DFT results

[DFT (PBEsol)] orthorhombic indium(III) tungstate, -1.5% (001) biaxial strain: calculated smallest valence-to-conduction band gap at the same k-point = 4.508 eV
[DFT (r2SCAN)] trigonal AlGaN2 [P3m1]: Voigt–Reuss–Hill shear modulus = 122.5 GPa, VRH Young's modulus = 306.4 GPa, elastic constant C11 = 384.9 GPa, elastic constant C12 = 136.2 GPa, elastic constant C13 = 99.34 GPa
[DFT (PBEsol)] FeCo3Si2 [Cm], Cm order with 53% unlike pairs: N(E) within ~0.4 eV of EF = 0.970 states/eV per atom, degree of spin polarisation around EF = -29.75 %, maximum local spin moment = 1.319 μ_B, energy measured from that of the C2/m ordering with an unlike-pair fraction of 47% = 40.61 meV per atom
[HSE06+D3(BJ)] triclinic C7H6N4O [P-1]: calculated band gap = 2.96 eV
[PET-OMat-S (machine-learned potential)] monoclinic Co10CuPd [Cm]: Voigt–Reuss–Hill shear modulus = 79.29 GPa, VRH Young's modulus = 206.7 GPa, Hill-averaged Poisson ratio = 0.304, longitudinal wave speed cL in a polycrystal = 5.507 km/s, aggregate shear-wave velocity VS = 2.925 km/s, Debye temperature from elastic constants = 433.2 K
[DFT (PBEsol)] orthorhombic AgCo2Mo4Ni [Pmm2]: volume = 13.4 Å³ per atom
[DFT (LDA)] SbH4Br [P4/nmm]: directionally averaged hole effective mass (harmonic mean) = 0.763 m_e
[hybrid DFT (HSE06)] monoclinic Ag3NiRh2 [C2/m]: total magnetic moment per atom = 0.47 μ_B/atom
[DFT (r2SCAN)] trigonal H6Na2NiPd [P-3m1]: N(E) within ~0.2 eV of EF = 0.117 states/eV per atom, Voigt–Reuss–Hill shear modulus = 14.85 GPa, VRH Young's modulus = 39.31 GPa, elastic constant C11 = 48.75 GPa, elastic constant C12 = 20.86 GPa, elastic constant C13 = 6.45 GPa
[DFT (PBEsol)] orthorhombic Al3NbRu4 [Cmmm]: N(E) within ~0.2 eV of EF = 0.474 states/eV per atom, Voigt–Reuss–Hill shear modulus = 116.7 GPa, VRH Young's modulus = 299.9 GPa, Hill-averaged Poisson ratio = 0.285, longitudinal wave speed cL in a polycrystal = 6.669 km/s, aggregate shear-wave velocity VS = 3.659 km/s
[CAM-B3LYP] orthorhombic AsO16P2SbSc4 [Immm]: calculated smallest valence-to-conduction band gap at the same k-point = 5.961 eV, median optical transition energy E_med = 14.45 eV
[r2SCAN+D3(BJ)] monoclinic La2Si2O7 (lanthanum pyrosilicate) [P2_1] (remark: doubtful): directionally averaged hole effective mass (harmonic mean) = 2.804 m_e
[MS2] WPt6Ga [P4/mmm]: E_f = -0.35 eV per atom
[hybrid DFT (HSE06)] trigonal Cd2S2TeZn [P3m1]: calculated smallest valence-to-conduction band gap at the same k-point = 0.545 eV
[DFT (PBEsol)] rhombohedral B7N5P2 [R3m], -0.75% (11-20) biaxial strain: calculated band gap = 0.00 eV
[hybrid DFT (HSE06)] tetragonal CoIr2Zr [P4/mmm]: elastic constant C13 = 202.0 GPa, elastic constant C33 = 415.1 GPa, elastic constant C44 = 186.4 GPa, Hill-averaged Poisson ratio = 0.255, longitudinal wave speed cL in a polycrystal = 5.546 km/s, aggregate shear-wave velocity VS = 3.179 km/s
[PET-OMat-S (machine-learned potential)] tetragonal Al5IrPt4 [P4/mmm]: E_f = -0.93 eV per atom
[rev-vdW-DF2+SOC] tetragonal CoMn4Ni4Pt [P4/m] (remark: not the ground state): total magnetic moment per atom = 1.55 μ_B/atom
[PET-OMat-S (machine-learned potential)] MoSnPt3Se10 [P3m1] (remark: doubtful: it includes the strain energy of another functional's geometry): E_f = -0.34 eV per atom
[TM] AuSnBi [P-43m]: volume = 26.3 Å³ per atom
[v2-sregTM] trigonal AgPtSr6 [P-3]: N(E) within ~0.4 eV of EF = 0.822 states/eV per atom
[rev-vdW-DF2] tetragonal MgO6Sn5 [P4mm], +2% (001) biaxial strain: volume = 18.2 Å³ per atom
[rMGGAC] monoclinic Ag2Cs3KP2 [Pm]: calculated smallest valence-to-conduction band gap at the same k-point = 1.413 eV
[PBEsol+DMFT] orthorhombic Co2Ni3Ru2 [Cmmm], keeping the Fe2Co2Ni3 lattice: largest screened d-shell local moment in the paramagnetic phase = 0.838 μ_B, largest instantaneous d-shell moment m_inst = 1.615 μ_B, quasiparticle mass enhancement = 1.977
[r2SCAN+D3(BJ)] triclinic C11H20P2O3 [P1] (remark: doubtful: the cell isn't fully relaxed; without LO-TO splitting): top zone-centre optical mode = 3143 cm-1
[TASK] tetragonal MnNi3Pd3Pt [P-4m2] (remark: doubtful): total magnetic moment per atom = 0.91 μ_B/atom
[SG4] rhombohedral Al3As6Ga4Sb [R3m], shear strain of +1.5% between the [11-20] and [0001] directions: E(ε) − E(0) = 0.541 meV per atom, shear stress = 0.492 GPa
[DFT (PBEsol)] Ti3Ag3Ir2 [R-3m]: N(E) within ~0.2 eV of EF = 0.966 states/eV per atom
[HLE17] tetragonal BrCl5Cs2Ge [I4mm], +3% strain applied along the [001] axis: calculated smallest valence-to-conduction band gap at the same k-point = 2.389 eV
[DFT (r2SCAN)] trigonal Cd8Se3Te5 [P3m1]: volume = 32.8 Å³ per atom
[DFT (r2SCAN)] Cr3Si-type PtV3: volume = 13.7 Å³ per atom [measured: volume 13.89 Å³/atom (diffraction)]
[DFT (r2SCAN)] tetragonal NiRh8 [I4/mmm], at 4 GPa: length of lattice vector a = 7.973 Å, unit cell dimension c = 3.758 Å, crystal density = 12.26 g/cm3, average nearest-neighbor distance = 2.647 Å, average nearest-neighbor distance at the 12-coordinate Ni site = 2.650 Å